HSE06 gives AgCu<sub>3</sub>Ga<sub>2</sub> in #156 (remark: doubtful: it includes the strain energy of another functional's geometry) a formation energy of 0.02 eV/atom.

r2SCAN predicts that Ba<sub>2</sub>MgIn<sub>3</sub> in #8 has a formation energy of -0.54 eV/atom.

TPSS predicts that RbSbO<sub>2</sub> in #15 (remark: doubtful: it includes the strain energy of another functional's geometry) has a formation energy of -1.56 eV/atom.

TPSS gives ZrRhPdAg in Pmmm (remark: doubtful: it includes the strain energy of another functional's geometry) a formation energy of -0.57 eV/atom.

PBEsol gives YAlTe<sub>3</sub> in #11 a formation energy of -0.84 eV/atom.

MACE-MPA-0+D3(BJ) (machine-learned potential) predicts that Ga2Se2S3 in C2/m has a formation energy of -0.44 eV/atom.

r2SCAN gives Cs<sub>2</sub>AsOF<sub>5</sub> in #107 a formation energy of -2.56 eV/atom.

r2SCAN+D3(BJ) predicts that In3GaB2P6 in P3m1 (remark: doubtful: it includes the strain energy of another functional's geometry) has a formation energy of -0.07 eV/atom.

r2SCAN-L predicts that TaMnRu<sub>2</sub> in #123 (remark: doubtful: it includes the strain energy of another functional's geometry) has a formation energy of -0.33 eV/atom.

LDA predicts that AuBe5-type ZrNi<sub>5</sub> in #216 has a formation energy of -0.36 eV/atom. Measurements on it find a formation enthalpy of -209.9 kJ/mol (powder, calorimetry).

r2SCAN predicts that Y<sub>4</sub>Zr<sub>2</sub>C<sub>5</sub>N in #8 has a formation energy of -0.70 eV/atom.

SCAN+rVV10 predicts that Ba<sub>2</sub>TiTaO<sub>6</sub> in #123 has a formation energy of -3.43 eV/atom.

PBEsol predicts that LiCa<sub>2</sub>NTe in #123 has a formation energy of -1.16 eV/atom.

GAM predicts that Ta<sub>2</sub>NbAsP<sub>2</sub> in #9 has a formation energy of -0.49 eV/atom.

LDA predicts that TlCu<sub>3</sub>SeS in #12 has a formation energy of -0.21 eV/atom.

r2SCAN predicts that PrGaSe<sub>2</sub> in #6 has a formation energy of -1.62 eV/atom.

PET-MAD-S 1.6 (machine-learned potential) predicts that Mg<sub>4</sub>ScAg in #123 has a formation energy of -0.10 eV/atom.

LDA gives Cd2Sc3InO8 in R-3m a formation energy of -2.82 eV/atom.

rev-vdW-DF2 gives LaRh3Ga2 in P6/mmm a formation energy of -0.79 eV/atom.

LDA gives Mn<sub>2</sub>SiMoC<sub>4</sub> in #156 (remark: doubtful: it includes the strain energy of another functional's geometry) a formation energy of 0.43 eV/atom.

PET-OMAD-S (machine-learned potential) predicts that TaNb<sub>2</sub>Ag<sub>6</sub>In<sub>3</sub> in #65 (remark: doubtful: the cell isn't fully relaxed) has a formation energy of 0.15 eV/atom.

r2SCAN+SOC gives Li3AgBr4 in I-42m a formation energy of -1.50 eV/atom.

WC gives BeZnGeTe<sub>4</sub> in #82 a formation energy of -0.20 eV/atom.

r2SCAN predicts that CaCdC<sub>4</sub>N<sub>4</sub>S<sub>4</sub> in #5 has a formation energy of -0.26 eV/atom.

HSE06 gives ZrFeIrIn in #216 a formation energy of -0.32 eV/atom.

SCAN predicts that MgSc<sub>3</sub>Ru<sub>2</sub> in #123 has a formation energy of -0.52 eV/atom.

r2SCAN+SOC predicts that TaWRu6 in P4/mmm has a formation energy of -0.11 eV/atom.

TPSS gives MgPd2Cu in Fm-3m (remark: doubtful: it includes the strain energy of another functional's geometry) a formation energy of -0.46 eV/atom.

r2SCAN gives TaMoC<sub>2</sub> in #174 a formation energy of -0.06 eV/atom.

SCAN predicts that SrAg<sub>2</sub>S<sub>2</sub> in #164 has a formation energy of -1.05 eV/atom.

MACE-MPA-0 (machine-learned potential) gives GePb<sub>5</sub>C<sub>2</sub> in #156 a formation energy of 0.77 eV/atom.

HSE06 predicts that Ag<sub>2</sub>Pb<sub>2</sub>S<sub>3</sub> in #12 has a formation energy of -0.35 eV/atom.